Calculations on B11 TiAg [P4/nmm, no. 129] (uniaxial strain ∥ [110]: +1.6%, transverse dimensions constant) with LDA (remark: doubtful) yield a mean Fermi velocity ⟨v<sub>F</sub>⟩ of 3.539 10⁵ m/s.

With r²SCAN, we obtain for Ba<sub>4</sub>Hf<sub>3</sub>O<sub>10</sub> [I4/mmm, no. 139] an electron effective mass of 0.51 m_0.

Calculations on CuHgF<sub>5</sub> [C2/m, no. 12] with r²SCAN yield a net spin moment of 0.24 μB/atom.

With GGA-PBEsol, we obtain for Lu2InGa2N5 [I4mm] a strong optical absorption onset E<sub>onset</sub> at 10 μm⁻¹ of 2.469 eV, an optical reflectance for 589 nm light of 29.61 %, a real part of the complex refractive index at 589 nm of 3.343, an extinction coefficient at 589 nm of 0.368, a real part of the complex refractive index at 193 nm of 2.192 and an extinction coefficient at 193 nm of 1.746.

With PET-OMat-S (machine-learned potential), we obtain for SrSnCuSe<sub>3</sub> [P2<sub>1</sub>/m, no. 11] a compression modulus of 31 GPa.

With r²SCAN, we obtain for UAuAs<sub>2</sub> [P4/nmm, no. 129] a ΔH<sub>f</sub> of -0.62 eV per atom.

Calculations on In<sub>5</sub>P<sub>2</sub>Bi<sub>2</sub>Sb [C2, no. 5] (ε<sub>biax</sub> = -0.75% in the (001) plane) with SG4 yield a volume per atom of 31.3 Å3/atom.

Calculations on PdPt<sub>3</sub>In<sub>4</sub> [Im-3m, no. 229] (ε_[110] = -0.75%, uniaxial) with HISS+SOC yield a volume per atom of 17.4 Å3/atom.

Calculations on V<sub>3</sub>Te<sub>2</sub>Se<sub>2</sub> [C2/m, no. 12] (ferromagnetic order) with r²SCAN (remark: doubtful: it relaxed to a cell whose proportions differ from the given one's by over 8%) yield a ΔH<sub>f</sub> of -0.81 eV per atom.

With LDA, we obtain for Na2HgSnSSe3 [Cm] a volume per atom of 25.7 Å3/atom.

When unstrained Cu4O3 (I41/amd) is measured, the ordered moment is 0.46 μB (single crystal, for Cu, single-crystal neutron diffraction). Calculations on paramelaconite (Cu<sub>4</sub>O<sub>3</sub>) (ε_[100] = -1.5%, uniaxial) with r²SCAN yield an electronic density of states near the Fermi level (within about 0.4 eV) of 0.169 states/eV per atom, a spin polarization P close to the Fermi level of -8.51 %, a maximum local spin moment of 0.629 μB, a strain energy per atom of 1.140 meV/atom and a uniaxial tensile stress (negative in compression) of -2.069 GPa.

Calculations on ZrMnPd<sub>6</sub> [P4/mmm, no. 123] with r²SCAN yield an electronic density of states near the Fermi level (within about 0.2 eV) of 0.614 states/eV per atom, a spin polarization P close to the Fermi level of -3.07 %, a maximum local spin moment of 4.336 μB and an element-resolved orbital moment for the most magnetic element of 0.006 μB.

With GGA-PBEsol, we obtain for Mg2AlTaO6 [R3] a hole conductivity effective mass (directional harmonic mean) of 1.717 m_0, an arithmetic mean of the Voigt and Reuss shear moduli of 108.2 GPa, a Hill Young's modulus E<sub>H</sub> of 273.9 GPa, a C<sub>11</sub> of 353.0 GPa and a C<sub>12</sub> of 133.5 GPa.

With PET-OMAD-S (machine-learned potential), we obtain for CaTiIrAl [P4<sub>2</sub>22, no. 93] a compression modulus of 113 GPa.

Calculations on CsKRhF6 [P3m1] (+1.5% shear strain between [0001] and [1-100]) with r²SCAN yield an average nearest-neighbor distance of 2.153 Å, a d<sub>min</sub>(Rh–first shell) of 1.922 Å and a largest Rh–ligand distance in the first coordination shell of 1.933 Å.

Calculations on Sr4Zr3TiO12 [P4/mmm] (at 2 GPa) with r²SCAN yield an electron effective mass of 0.76 m_0.